Simulation summary

Within vdW-DF2, Heusler Rh$_2$CuSn is found to have a formation energy of -0.20 eV per atom.

Within DFT-r2SCAN, FeOCl (Pmmn) is found to have an isotropic shear modulus of 20.4 GPa, an isotropic Young's modulus of 50.5 GPa, an isotropic Poisson's ratio of 0.236, an elastic constant C11 of 145 GPa, an elastic constant C12 of 52.1 GPa and an elastic constant C13 of 7.1 GPa.

Within DFT-HSE06, alpha-zirconium is found to have a Debye temperature of 331 K. When it is measured, the Debye temperature is 291 K (calorimetric, low-temperature limit).

Within LAK, Cu3 K3 S7 Th2 (Cmcm) is found to have a lattice constant a of 4.106 Å, a lattice constant b of 14.112 Å and a lattice constant c of 25.023 Å.

corundum-type vanadium trioxide (R$\bar{3}$c) was studied in r2SCANh, where its bulk modulus equals 227 GPa. Experimentally, it has a bulk modulus of 171 GPa (karelianite, isothermal, pressure derivative assumed 4, high-pressure XRD).

Within BEEF-vdW, Ni3S4 (Fd-3m) is found to have a formation energy of -0.33 eV per atom. Experimentally, it has a formation enthalpy of -301.11 kJ/mol (298 K).

PbFeO(BO3) (Pnma) was studied in optB86b-vdW, where its volume equals 12.2 Å³ per atom. In the lab, PbFeO(BO3) (Pnma) shows a volume of 12.43 Å³/atom (diffraction).

Within PET-MAD, Reuss's bound at 300 K, on a structure that the potential relaxed and DFT didn't, beta-brass (CuZn) (Pm-3m) is found to have a bulk modulus of 105 GPa. In experiments on CuZn (Pm-3m), the bulk modulus is 116 GPa.

skutterudite cobalt triarsenide (Im$\bar{3}$) was studied in AM05 (remark: without LO-TO splitting), where its highest zone-center phonon frequency equals 326 cm⁻¹.

Within DFT-r2SCAN, rutile osmium(IV) oxide is found to have a lattice constant a of 4.466 Å and a lattice constant c of 3.193 Å. Experiment gives it a = 4.503, c = 3.184 Å (rutile type).

Within HSEsol, Cu3Au-type PdCu$_3$ is found to have a volume of 12.3 Å³ per atom. As measured, it has a volume of 12.56 Å³/atom (diffraction).

Within DFT (LDA), AlSb (aluminium antimonide) is found to have a lattice constant a of 6.108 Å. In the lab, it shows a = 6.14 Å (cubic).

dolomite CaMg(CO3)2 (R-3) was studied in vdW-DF-cx, where its bulk modulus equals 92 GPa. Measurements on it find a bulk modulus of 94.9 GPa (dolomite).

Within r2SCANh, Zr5Pb3 (P63/mcm) is found to have a volume of 23.5 Å³ per atom. In the lab, Zr5Pb3 (P63/mcm) shows a volume of 23.04 Å³/atom (diffraction).

Within RPA, zinc blende beryllium monosulfide (F$\bar{4}$3m) (with r2SCAN cell and atomic positions) is found to have a cohesive energy of 4.29 eV per atom. As measured, it has a cohesive energy of 200 kcal/mol (four-coordinate structure).

Within revTPSS, CsNbB2O6 (Pmn21) is found to have a formation energy of -2.50 eV per atom.

Within HSEsol, Li2 O6 Te1 W1 (P2$_1$/c) is found to have a volume of 11.8 Å³ per atom. Experimentally, Li2 O6 Te1 W1 (P21/c) has a volume of 12.21 Å³/atom (293 K, diffraction).

Within DFT-HSE06, rock salt calcium monoselenide is found to have a bulk modulus of 50 GPa. In experiments on it, the bulk modulus is 51 GPa (equation of state).

Within AM05, OsGe$_2$ (osmium digermanide) (C2/m) is found to have a formation energy of -0.13 eV per atom.

Within B3LYP, alpha-zirconium monosilicide is found to have a volume of 18.1 Å³ per atom. In the lab, ZrSi (Pnma) shows a volume of 17.41 Å³/atom (diffraction).

V$_6$O$_{13}$ (hexavanadium tridecaoxide) (C2/m) was studied in BEEF-vdW, where its lattice constant a equals 11.992 Å, its lattice constant b equals 3.673 Å, its lattice constant c equals 10.381 Å and its cell angle β equals 100.73 degrees. When it is measured, a = 11.922, b = 3.68, c = 10.138 Å (on the paper's own axes).

Within r2SCAN-L, Cu3SbSe3 (Pnma) is found to have a volume of 21.1 Å³ per atom. In experiments on Cu3SbSe3 (Pnma), the volume is 20.70 Å³/atom (diffraction).

Within HSE06, corrected for spin-orbit coupling, KPb$_2$Cl$_5$ (potassium lead chloride) (P2$_1$/c) (remark: it relaxed far from the starting structure) is found to have a theoretical least direct gap of 4.11 eV. Experiment gives it a band gap of 4.79 eV (monoclinic).

Within DFT-HSE06, Ti$_3$AlC$_2$ (titanium aluminium carbide 312) (P6$_3$/mmc) is found to have an elastic constant C33 of 334 GPa, an elastic constant C44 of 138 GPa and an elastic constant C66 of 162 GPa.

orthorhombic yttrium barium cuprate was studied in DFT-PBE, where its formation energy equals -1.81 eV per atom. Experimentally, it has a formation enthalpy of -2.12 eV/atom (solution calorimetry).

Within revTPSS, P1 Rb1 Se6 (Pca2$_1$) is found to have a lattice constant a of 12.024 Å, a lattice constant b of 6.989 Å and a lattice constant c of 11.489 Å. As measured, it has a = 11.776, b = 6.858, c = 11.46 Å (293 K, diffraction, on the paper's own axes).

Heusler Ni2TiGa (Fm-3m) was studied in MS2, where its volume equals 12.3 Å³ per atom. Measurements on Ni2TiGa (Fm-3m) find a volume of 12.71 Å³/atom (diffraction).

zinc orthosilicate-I was studied in optB88-vdW, where its theoretical band gap equals 2.84 eV. When it is measured, the band gap is 5.4 eV (willemite).

Within revPBE, AuIn2 (Fm-3m) is found to have a lattice constant a of 6.753 Å. In the lab, AuIn2 (Fm-3m) shows a = 6.519 Å (CaF2 type).

LaB$_6$ (lanthanum hexaboride) (Pm$\bar{3}$m) was studied in vdW-DF2, where its elastic constant C33 equals 437 GPa, its elastic constant C44 equals 89.9 GPa and its elastic constant C66 equals 89.9 GPa. As measured, LaB6 (Pm-3m) has a C44 of 90.1 GPa (single crystal, 300 K, sound velocity).

Within DFT-HSE06, In2 Li2 Se6 Si1 (Cc) is found to have a formation energy of -0.88 eV per atom.

perovskite YTiO$_3$ was studied in vdW-DF-cx, where its net magnetic moment equals 0.20 μB per atom. Measurements on it find a net moment of 0.168 μB/atom (in a field of 7 T along the easy axis, at 5 K, by SQUID magnetometry, on a single crystal).